formula, symmetry, system, method, volume [A^3/atom], expt.
TiAl, P-6m2, -, PBE, 16.7, -
GeSb2Se2Te2, No. 44, at 2 GPa, r2SCAN, 28.6, -
NbVMn, Imma, -, PBE, 14.3, -
CoCuSb6, Pmn21, +3% uniaxial strain along [010], PBE+D3(BJ), 22.6, -
fcc titanium, -, -, PBEsol, 16.6, Ti (P63/mmc): volume 17.64 Å³/atom (diffraction)
γ-copper iodide, -, -, PBE, 28.5, volume 29.08 Å³/atom (diffraction)
WMo2 intermetallic, No. 139, -, PBE, 15.9, -
HfNb4C2N3, R-3m, -, PET-MAD-S 1.6 (machine-learned potential), 11.2, -
TiReS2Te2, P-6m2, -, PBE+D3(BJ), 21.1, -
Sb2TiAlO6, No. 87, at 12 GPa, LDA, 10.2, -
Cu7Al2Ga2, P-6m2, -, PBE, 13.7, -
Ru2Ni2Cu, C2/m, -0.8% biaxial strain in the (100) plane, MACE-MPA-0 (machine-learned potential), 12.4, -